Computed values

With LAK, we obtain for CaBi2 in Cmcm (remark: doubtful: it includes the strain energy of another functional's geometry) a ΔEf of -0.4 eV/atom. With LAK, we obtain for RuTiCN in P63mc (on the lattice of RuCrCN) a density of states N(E) averaged over approximately EF ± 0.2 eV of 0.323 states/eV per atom. With revPBE+D3(BJ), we obtain for cesium oxide in R-3m (+3% shear strain between [0001] and [1-100]) (remark: doubtful: it relaxed to a cell whose proportions differ from the given one's by over 8%) an effective mass of electrons of 0.37 mₑ. With PBE, we obtain for MoAl in Cmmm a bulk modulus K of 177 GPa. Experimentally, Cd0.5Zn0.5Se (alloy, F-43m) has a band gap of 2.1 eV (experimental value quoted from Adachi's 2009 compilation). Calculations on ordered Cd0.5Zn0.5Se in P3m1 with HSE06@PBE yield a computed band-gap energy of 1.7 eV. With r2SCAN, we obtain for Li2HgI4 in I-4 (remark: doubtful) a mean atomic volume of 37 Å³ per atom. Calculations on Al2NP in R3m (+1.5% biaxial strain in the (0001) plane) with PBEsol yield a mean atomic volume of 15 Å³ per atom. Calculations on full-Heusler LiIrGa2 with PBEsol yield a density of states N(E) averaged over approximately EF ± 0.2 eV of 0.386 states/eV per atom, a mean Fermi velocity ⟨vF⟩ of 8.172 10⁵ m/s, a Hill shear modulus of 44.58 GPa, a VRH Young's modulus of 121.1 GPa, a C11 of 161.9 GPa and a C12 of 131.7 GPa. With PW91, we obtain for Sn3PtS7Se in R3m (remark: doubtful: it includes the strain energy of another functional's geometry) a ΔEf of -0.4 eV/atom. Calculations on HfZrS2Se2 in P3m1 (+2.4% biaxial strain in the (0001) plane) with PBE+D3(BJ) yield an a of 3.759 Å, a lattice parameter c of 11.68 Å, a density of 5.715 g/cm^3, a mean nearest-neighbour distance of 2.607 Å, a d_min(Zr–first shell) of 2.566 Å and a longest center-to-vertex distance in the Zr coordination polyhedron of 2.707 Å. Calculations on tantalum phosphide in P63/mmc (at 5 GPa) with PBE yield a mean atomic volume of 15 Å³ per atom. Calculations on ScBN2 in P3m1 (at 5 GPa) with TASK yield a reciprocal of the direction-averaged inverse hole effective mass of 0.744 mₑ. Calculations on Ta4Ru2C3N3 in P-62m (-1.5% biaxial strain in the (10-10) plane) with PBEsol yield a lattice parameter c of 5.593 Å, a density of 13.46 g/cm^3, a mean nearest-neighbour distance of 2.161 Å, a d_min(N–first shell) of 2.151 Å, a longest center-to-vertex distance in the N coordination polyhedron of 2.274 Å and a lattice strain Δd/d0 of the (10-10) planes of 1.089 %. Calculations on YAlSi2O7 in C2/m with MACE-MPA-0 (machine-learned potential) yield a frequency of the lowest Γ-point optical mode (negative values denote imaginary frequencies) of 53.31 1/cm. With PBE+U, we obtain for NaMn4AgO8 in Pc a net magnetic moment μ of 1.0 Bohr magnetons per atom. With PBE, we obtain for Hf4Ti4Si5 in Cmmm (-1.5% biaxial strain in the (001) plane) an a of 7.973 Å, a unit cell dimension b of 8.642 Å, a lattice parameter c of 6.851 Å, a density of 7.359 g/cm^3, a mean nearest-neighbour distance of 2.637 Å and a d_min(Hf–first shell) of 2.683 Å. With LDA, we obtain for In2GaP3 in I-4m2 (on the lattice of In2GaAs3) a frequency of the lowest Γ-point optical mode (negative values denote imaginary frequencies) of 69.38 1/cm. Calculations on In4C3 in R-3m with PBEsol yield a density of states N(E) averaged over approximately EF ± 0.2 eV of 0.051 states/eV per atom. Calculations on MgSnCS in R3m with PBEsol yield a density of 3.858 g/cm^3, a mean nearest-neighbour distance of 2.212 Å, an a of 3.785 Å, a lattice parameter c of 19.48 Å and an avg. NN distance at the S site (4 neighbors) of 2.629 Å. Calculations on gold in Fm-3m with r2SCAN yield a density of states N(E) averaged over approximately EF ± 0.2 eV of 0.273 states/eV per atom and a mean Fermi velocity ⟨vF⟩ of 14.22 10⁵ m/s. With PBEsol, we obtain for BaPbZr2O6 in P4/mmm (-1.6% uniaxial strain along [001]) a mean transverse strain ε_trans of 0.350 %. With PET-OMat-S (machine-learned potential), we obtain for CdZn2S2Te in P3m1 (-1% biaxial strain in the (11-20) plane) an E_strain of 1.407 meV per atom and an average of the two in-plane principal stresses (tension taken as positive) of -0.905 GPa. Calculations on monoclinic hafnium oxide in P21/c with PBEsol yield an effective mass of electrons of 1.26 mₑ. Experimentally, NaFeO2 (β, Pna21) has an ordered moment of 4.2 μB (for Fe, 290 K). Calculations on sodium ferrite in C2/m with HSE06 yield a maximum local spin moment of 4.053 μ_B. Calculations on Ba2TiSnO6 in Fm-3m with HSE06 yield a computed band-gap energy of 4.6 eV. With MACE-MPA-0+D3(BJ) (machine-learned potential), we obtain for ordered SnS1.25Se0.75 in Cm (at 4 GPa) a mean atomic volume of 22 Å³ per atom. With LDA, we obtain for gallium(II) sulfide in P63/mmc (started as NiAs type) a density of states N(E) averaged over approximately EF ± 0.2 eV of 0.273 states/eV per atom, a mean Fermi velocity ⟨vF⟩ of 8.550 10⁵ m/s and a relative energy vs. the P63mc polymorph of 201.0 meV per atom. With r2SCAN+D3(BJ), we obtain for Nb2W2SSe7 in P3m1 (at 2 GPa) a density of states N(E) averaged over approximately EF ± 0.4 eV of 0.359 states/eV per atom. As measured, unstrained InAs (zinc blende, F-43m) has a highest zone-centre phonon of 217.3 cm⁻¹ (300 K, Raman). Calculations on zinc-blende indium arsenide in F-43m (+1.5% uniaxial strain along [111]) with PBE (remark: without LO-TO splitting) yield a highest phonon wavenumber at q = 0 (without LO–TO splitting) of 199 1/cm. Calculations on Hf4ZrCN4 in R3m (-2% biaxial strain in the (0001) plane) with PBE yield a lattice strain Δd/d0 of the (0001) planes of 1.642 %. With PET-OMat-S (machine-learned potential), we obtain for TiWRu2 in P4/mmm a frequency of the lowest Γ-point optical mode (negative values denote imaginary frequencies) of 127.9 1/cm. Calculations on CoPdB in Fmmm with PBE yield a computed band-gap energy of 0.0 eV.